DFT (r2SCAN) predicts that defect chalcopyrite zinc thiogallate (I-4, tetragonal) has a total magnetic moment per atom of 0.0 μB/atom.
PBEsol+DMFT at 600 K, paramagnetic predicts that low-temperature orthorhombic La2NiO4 (double counting: following, kelvin: 600) has a DMFT-calculated electronic gap of the paramagnet of 1.6 eV, a largest long-time local moment (z component, paramagnetic DMFT) of 1.8 μ_B and a largest single-axis instantaneous local moment from dynamical mean-field theory of 1.89 μ_B. Experiment gives La2NiO4 (Cmce) an optical gap of 4.0 eV (for charge-transfer excitations, at an unstated temperature).